{"compound": "AlInCu", "space_group": "No. 216", "method": "SevenNet-0 (machine-learned potential)", "remark": "without LO-TO splitting", "highest zone-center phonon [cm⁻¹]": 191}
{"compound": "ZnGeN2", "space_group": "No. 160", "measured": "ZnGeN2 (Pna21): highest zone-centre phonon 785.9 cm⁻¹ (single crystal, polarized micro-Raman)", "method": "PBEsol", "remark": "without LO-TO splitting", "highest zone-center phonon [cm⁻¹]": 768}
{"compound": "BaS", "space_group": "No. 194", "system": "started as NiAs type", "measured": "BaS (Fm-3m): highest zone-centre phonon 150 cm⁻¹ (infrared reflection TO mode)", "method": "PBEsol", "remark": "without LO-TO splitting", "highest zone-center phonon [cm⁻¹]": 232}
{"compound": "Al2PSb", "space_group": "R3m", "system": "-1.6% biaxial strain in the (11-20) plane", "method": "PBEsol", "remark": "without LO-TO splitting", "highest zone-center phonon [cm⁻¹]": 428}
{"compound": "rutile-type ZrO2", "space_group": "No. 136", "system": "+3.6% biaxial strain in the (001) plane", "measured": "unstrained ZrO2 (monoclinic, P21/c): highest zone-centre phonon 757 cm⁻¹ (highest Raman-active mode, Raman spectroscopy)", "method": "rigid-ion Morse (force field)", "remark": "without LO-TO splitting", "highest zone-center phonon [cm⁻¹]": 837}
{"compound": "Bi2AlGa", "space_group": "No. 156", "method": "PBEsol", "remark": "without LO-TO splitting", "highest zone-center phonon [cm⁻¹]": 283}
{"compound": "VK2PO6", "space_group": "No. 225", "system": "at 9 GPa", "method": "PBE", "remark": "without LO-TO splitting", "highest zone-center phonon [cm⁻¹]": 812}
{"compound": "CsRbTiCl6", "space_group": "F-43m", "method": "SevenNet-l3i5 (machine-learned potential)", "remark": "without LO-TO splitting", "highest zone-center phonon [cm⁻¹]": 313}
{"compound": "Cs2PdCl6", "space_group": "Fm-3m", "measured": "highest zone-centre phonon 338 cm⁻¹ (powder, far-infrared ATR peak)", "method": "PET-OMAD-S (machine-learned potential)", "remark": "without LO-TO splitting", "highest zone-center phonon [cm⁻¹]": 335}
{"compound": "BaAgBi", "space_group": "P63/mmc", "system": "at 1.5 GPa", "method": "r2SCAN", "remark": "without LO-TO splitting", "highest zone-center phonon [cm⁻¹]": 130}
{"compound": "OsMg2H6", "space_group": "No. 225", "method": "PBEsol", "remark": "without LO-TO splitting", "highest zone-center phonon [cm⁻¹]": 2097}
{"compound": "WTaTe4", "space_group": "No. 187", "method": "rVV10", "remark": "without LO-TO splitting", "highest zone-center phonon [cm⁻¹]": 221}
{"compound": "TiSi", "space_group": "No. 65", "system": "+1.2% biaxial strain in the (100) plane", "method": "PET-OMAD-S (machine-learned potential)", "remark": "without LO-TO splitting", "highest zone-center phonon [cm⁻¹]": 358}
{"compound": "Al3Cu3Ni2", "space_group": "No. 187", "method": "EAM (force field)", "remark": "without LO-TO splitting", "highest zone-center phonon [cm⁻¹]": 320}
{"compound": "C", "space_group": "Fd-3m", "system": "+1% biaxial strain in the (111) plane", "measured": "unstrained C (diamond, Fd-3m): highest zone-centre phonon 1332 cm⁻¹ (single crystal, Raman)", "method": "PBE", "remark": "without LO-TO splitting", "highest zone-center phonon [cm⁻¹]": 1292}
{"compound": "ScAlN2", "space_group": "P3m1", "method": "PBE", "remark": "without LO-TO splitting", "highest zone-center phonon [cm⁻¹]": 656}
{"compound": "Sn2GeSeTe2", "space_group": "No. 164", "method": "PBEsol", "remark": "without LO-TO splitting", "highest zone-center phonon [cm⁻¹]": 160}
{"compound": "Sb2Te3", "space_group": "No. 166", "measured": "highest zone-centre phonon 165 cm⁻¹ (rhombohedral, Raman spectroscopy)", "method": "SevenNet-0+D3(BJ) (machine-learned potential)", "remark": "without LO-TO splitting", "highest zone-center phonon [cm⁻¹]": 168}
{"compound": "SnCo", "space_group": "No. 194", "method": "CHGNet 0.3.0 (machine-learned potential)", "remark": "without LO-TO splitting", "highest zone-center phonon [cm⁻¹]": 154}
{"compound": "LaTeCl", "space_group": "No. 129", "method": "PBEsol", "remark": "without LO-TO splitting", "highest zone-center phonon [cm⁻¹]": 236}
{"compound": "zinc-blende CdTe", "space_group": "F-43m", "system": "+3% biaxial strain in the (111) plane, other dimensions held", "measured": "unstrained CdTe (F-43m): highest zone-centre phonon 141 cm⁻¹ (Raman scattering)", "method": "PET-MAD-S 1.6+D3(BJ) (machine-learned potential)", "remark": "without LO-TO splitting", "highest zone-center phonon [cm⁻¹]": 128}
{"compound": "ZnCd3SeTe3", "space_group": "No. 160", "method": "Stillinger-Weber (force field)", "remark": "without LO-TO splitting", "highest zone-center phonon [cm⁻¹]": 287}
{"compound": "HfWSi2", "space_group": "No. 26", "method": "MACE-MPA-0 (machine-learned potential)", "remark": "doubtful: it relaxed to a cell whose proportions differ from the given one's by over 8%; without LO-TO splitting", "highest zone-center phonon [cm⁻¹]": 389}
{"compound": "ZnSiN2", "space_group": "No. 187", "method": "LDA", "remark": "without LO-TO splitting", "highest zone-center phonon [cm⁻¹]": 722}
{"compound": "MoTe4Br", "system": "2D sheet, +1% uniaxial strain in its plane, at right angles to a shortest lattice vector", "method": "PBEsol", "remark": "without LO-TO splitting", "highest zone-center phonon [cm⁻¹]": 287}
{"compound": "ZrSiC2", "space_group": "No. 186", "method": "MACE-MPA-0 (machine-learned potential)", "remark": "without LO-TO splitting", "highest zone-center phonon [cm⁻¹]": 659}
{"compound": "Cu3Mg4O7", "space_group": "No. 166", "method": "SevenNet-l3i5 (machine-learned potential)", "remark": "without LO-TO splitting", "highest zone-center phonon [cm⁻¹]": 600}
{"compound": "VHfN2", "space_group": "No. 156", "method": "MACE-MPA-0 (machine-learned potential)", "remark": "without LO-TO splitting", "highest zone-center phonon [cm⁻¹]": 511}
{"compound": "Al4InSc3N8", "space_group": "No. 166", "method": "PET-MAD-S 1.6+D3(BJ) (machine-learned potential)", "remark": "without LO-TO splitting", "highest zone-center phonon [cm⁻¹]": 741}
{"compound": "RuSi2", "space_group": "No. 225", "method": "SCAN", "remark": "without LO-TO splitting", "highest zone-center phonon [cm⁻¹]": 273}
{"compound": "γ-LiBO2", "system": "-1.5% uniaxial strain along [001], other dimensions held", "method": "PBEsol", "remark": "without LO-TO splitting", "highest zone-center phonon [cm⁻¹]": 968}
{"compound": "ZnScInO4", "space_group": "No. 160", "method": "MACE-MPA-0 (machine-learned potential)", "remark": "without LO-TO splitting", "highest zone-center phonon [cm⁻¹]": 561}